DFT results

1. tetragonal TbCo2B2 (I4/mmm): PBEsol (remark: not the ground state) density 8.787 g/cm3, avg. NN distance r_NN 2.156 Å, unit-cell edge length a 3.503 Å, lattice parameter c 9.193 Å, mean distance d_avg of the 4 nearest atoms from the Co site 1.990 Å; vs experiment: a = 3.557, c = 9.419 Å
2. CeSH (P63/mmc): PBEsol density 6.042 g/cm3, avg. NN distance r_NN 2.457 Å, unit-cell edge length a 3.881 Å, lattice parameter c 7.298 Å, mean distance d_avg of the 12 nearest atoms from the S site 2.889 Å
3. trigonal Hf2Co (P-3m1): PBEsol density 13.34 g/cm3, avg. NN distance r_NN 2.692 Å, unit-cell edge length a 4.444 Å, lattice parameter c 6.057 Å, mean distance d_avg of the 14 nearest atoms from the Co site 3.102 Å
4. In2Al3P4As (R3m): r2SCAN density 3.676 g/cm3, avg. NN distance r_NN 2.434 Å, unit-cell edge length a 4.014 Å, lattice parameter c 49.47 Å, mean distance d_avg of the 4 nearest atoms from the Al site 2.421 Å
5. rhombohedral Au3VS3Se (R3m): HSE06 density 6.556 g/cm3, avg. NN distance r_NN 2.332 Å, unit-cell edge length a 8.458 Å, lattice parameter c 10.02 Å, mean distance d_avg of the 4 nearest atoms from the Au site 2.484 Å
6. tetragonal TaTi2Ru3 (P4/mmm): r2SCAN density 10.82 g/cm3, avg. NN distance r_NN 2.672 Å, unit-cell edge length a 3.096 Å, lattice parameter c 9.282 Å, mean distance d_avg of the 14 nearest atoms from the Ta site 2.880 Å
7. In4NSb3 (P3m1): r2SCAN density 5.803 g/cm3, avg. NN distance r_NN 2.585 Å, unit-cell edge length a 4.371 Å, lattice parameter c 14.51 Å, mean distance d_avg of the 4 nearest atoms from the Sb site 2.787 Å
8. monoclinic Sn2ZnN (C2/m): PBEsol density 7.449 g/cm3, avg. NN distance r_NN 2.538 Å, unit-cell edge length a 5.838 Å, lattice parameter b 3.382 Å, lattice parameter c 7.423 Å, β (conventional cell) 105.5 °
9. AgIn2 (P4/mmm): r2SCAN density 8.147 g/cm3, avg. NN distance r_NN 2.903 Å, unit-cell edge length a 3.220 Å, lattice parameter c 6.636 Å, mean distance d_avg of the 12 nearest atoms from the Ag site 3.041 Å
10. trigonal WSi5C6 (P3m1): r2SCAN density 5.095 g/cm3, avg. NN distance r_NN 1.897 Å, unit-cell edge length a 3.088 Å, lattice parameter c 15.64 Å, mean distance d_avg of the 4 nearest atoms from the W site 2.042 Å
11. PbB2ZrSO5 (P1): r2SCAN density 5.109 g/cm3, avg. NN distance r_NN 1.596 Å, unit-cell edge length a 5.154 Å, lattice parameter b 5.298 Å, lattice parameter c 6.293 Å, mean nearest-neighbour distance of O 1.368 Å
12. HfTi3C2As2 (P3m1): r2SCAN density 7.388 g/cm3, avg. NN distance r_NN 2.312 Å, unit-cell edge length a 3.280 Å, lattice parameter c 11.96 Å, mean distance d_avg of the 3 nearest atoms from the Ti site 2.205 Å
13. Re9CN2 (P-62m): r2SCAN density 19.37 g/cm3, avg. NN distance r_NN 2.285 Å, unit-cell edge length a 4.888 Å, lattice parameter c 7.106 Å, mean nearest-neighbour (NN) distance of nitrogen for a coordination number of 6 2.152 Å, mean nearest-neighbour (NN) distance of carbon for a coordination number of 6 2.147 Å
14. RuRh2Zn (Cmmm): PBEsol density 11.53 g/cm3, avg. NN distance r_NN 2.663 Å, unit-cell edge length a 5.337 Å, lattice parameter b 7.504 Å, lattice parameter c 2.679 Å, mean distance d_avg of the 12 nearest atoms from the Ru site 2.667 Å
15. CdSiF6 (Fm-3m): r2SCAN density 3.555 g/cm3, avg. NN distance r_NN 1.755 Å, unit-cell edge length a 7.805 Å, mean distance d_avg of the 6 nearest atoms from the Cd site 2.213 Å
16. tetragonal RuCuAl4 (P4/mcc): PBEsol density 4.911 g/cm3, avg. NN distance r_NN 2.522 Å, unit-cell edge length a 5.836 Å, lattice parameter c 5.412 Å, mean distance d_avg of the 10 nearest atoms from the Ru site 2.554 Å
17. cubic Ga8SbP7 (F-43m): r2SCAN density 4.379 g/cm3, avg. NN distance r_NN 2.378 Å, unit-cell edge length a 11.08 Å, mean nearest-neighbour (NN) distance of phosphorus for a coordination number of 4 2.381 Å, mean nearest-neighbour (NN) distance of antimony for a coordination number of 4 2.528 Å
18. monoclinic Ag3InGa2O6 (C2/m): r2SCAN density 7.237 g/cm3, avg. NN distance r_NN 2.043 Å, unit-cell edge length a 5.346 Å, lattice parameter b 9.262 Å, lattice parameter c 6.495 Å, β (conventional cell) 105.9 °
19. trigonal NaLiHfF6 (P312): r2SCAN density 4.855 g/cm3, avg. NN distance r_NN 2.040 Å, unit-cell edge length a 5.190 Å, lattice parameter c 4.727 Å, mean distance d_avg of the 6 nearest atoms from the Hf site 2.010 Å
20. tetragonal AuCu2VSe4 (P-42m): r2SCAN density 6.134 g/cm3, avg. NN distance r_NN 2.398 Å, unit-cell edge length a 5.637 Å, lattice parameter c 5.887 Å, mean distance d_avg of the 4 nearest atoms from the Au site 2.571 Å
21. hexagonal SrAl2Bi2 (P63/mmc): r2SCAN density 5.775 g/cm3, avg. NN distance r_NN 2.839 Å, unit-cell edge length a 4.482 Å, lattice parameter c 18.50 Å, mean distance d_avg of the 3 nearest atoms from the Bi site 2.813 Å
22. monoclinic Mg4ZnS3Se2 (Cm): HSE06 density 2.946 g/cm3, avg. NN distance r_NN 2.440 Å, unit-cell edge length a 13.45 Å, lattice parameter b 4.042 Å, lattice parameter c 9.955 Å, β (conventional cell) 119.8 °
23. monoclinic Mg2Hg2Te3Se (Cm): HSE06 density 5.800 g/cm3, avg. NN distance r_NN 2.716 Å, unit-cell edge length a 15.01 Å, lattice parameter b 4.540 Å, lattice parameter c 7.785 Å, β (conventional cell) 100.3 °
24. trigonal HgAlSeI (P3m1): HSE06 density 5.117 g/cm3, avg. NN distance r_NN 2.818 Å, unit-cell edge length a 3.896 Å, lattice parameter c 10.70 Å, mean distance d_avg of the 3 nearest atoms from the Se site 2.478 Å
25. tetragonal Ti3Pt2Au (P4/mmm): r2SCAN density 12.58 g/cm3, avg. NN distance r_NN 2.701 Å, unit-cell edge length a 3.419 Å, lattice parameter c 8.252 Å, average distance from the Ti site to the atoms in its nearest-neighbour shell 2.919 Å
26. tetragonal MoPt3Zn2 (P4/mmm): r2SCAN density 15.48 g/cm3, avg. NN distance r_NN 2.702 Å, unit-cell edge length a 2.782 Å, lattice parameter c 11.25 Å, mean distance d_avg of the 12 nearest atoms from the Mo site 2.770 Å
27. trigonal In3As2S (P-3m1): PBEsol density 6.580 g/cm3, avg. NN distance r_NN 2.787 Å, unit-cell edge length a 3.984 Å, lattice parameter c 9.664 Å, mean distance d_avg of the 6 nearest atoms from the In site 2.808 Å
28. triclinic Bi4Al3GaO12 (P-1): HSE06 density 8.916 g/cm3, avg. NN distance r_NN 2.006 Å, unit-cell edge length a 5.334 Å, lattice parameter b 5.429 Å, lattice parameter c 7.580 Å, mean distance d_avg of the 8 nearest atoms from the Bi site 2.496 Å
29. orthorhombic BaSe3 (Aea2): r2SCAN density 4.756 g/cm3, avg. NN distance r_NN 2.597 Å, unit-cell edge length a 7.361 Å, lattice parameter b 8.918 Å, lattice parameter c 7.962 Å, mean nearest-neighbour distance of Se 2.371 Å; vs experiment: BaSe3 (BaS3 type, P-421m): density = 5.52 g/cm³ (X-ray powder diffraction)
30. trigonal Ta2Hf3VC3 (P3m1): r2SCAN density 12.53 g/cm3, avg. NN distance r_NN 2.197 Å, unit-cell edge length a 3.155 Å, lattice parameter c 15.14 Å, mean distance d_avg of the 3 nearest atoms from the Hf site 2.256 Å
31. rhombohedral Ir4Bi4SeS3 (R3): HSE06 density 12.48 g/cm3, avg. NN distance r_NN 2.520 Å, unit-cell edge length a 8.780 Å, lattice parameter c 10.64 Å, mean nearest-neighbour (NN) distance of selenium for a coordination number of 4 2.554 Å, mean nearest-neighbour (NN) distance of sulfur for a coordination number of 4 2.503 Å
32. hexagonal RbBeAs (P-6m2): r2SCAN density 3.837 g/cm3, avg. NN distance r_NN 2.694 Å, unit-cell edge length a 3.899 Å, lattice parameter c 5.569 Å, mean distance d_avg of the 12 nearest atoms from the Rb site 3.581 Å